Simulation summary

CsKAl2F8 (space group P-4m2) (1 + 1 superlattice) was studied in PBEsol, where its hole effective mass (harmonic mean over directions) equals 4.797 m_0.
orthorhombic TaV (space group Cmmm, #65) (3 + 3 superlattice) was studied in PBE, where its electronic DOS in a window of about ±0.4 eV centered on the Fermi energy equals 1.344 states/eV per atom, its Drude ħω_p (rms average over x, y and z) equals 6.189 eV and its bulk resistivity × MFP, directional mean equals 5.869 10⁻¹⁶ Ω m².
hexagonal MoSe4W (space group P-6m2, #187) was studied in PBE, where its computed energy band gap equals 0.78 eV. In experiments on Mo0.5W0.5Se2 (monolayer, P63/mmc), the optical gap is 1.57 eV (monolayer, 300 K, photoluminescence).
Ag2YInTe4 (space group I-4) (1 + 1 superlattice) was studied in HSE06@PBE, where its computed energy band gap equals 1.93 eV.
trigonal Se3TeW2 (space group P3m1, #156) was studied in LDA, where its computed energy band gap equals 0.68 eV.
Within LDA, a 2D sheet of AsSbSe2Te (remark: doubtful) is found to have a conduction band minimum below the vacuum level of 4.71 eV.
Within PBEsol, monoclinic AgCuPdSn (space group Pm, #6) is found to have a crystal density of 10.38 g/cm3, an average nearest-neighbour interatomic distance of 2.724 Å, a cell parameter a of 5.027 Å, a lattice parameter b of 4.510 Å, a cell parameter along the c axis of 5.598 Å and a β angle of the conventional unit cell of 91.58 deg.
Within PBE, tetragonal CeLaS2Ta2 (space group P4mm, #99) is found to have a formation energy from the elements of -0.74 eV per atom.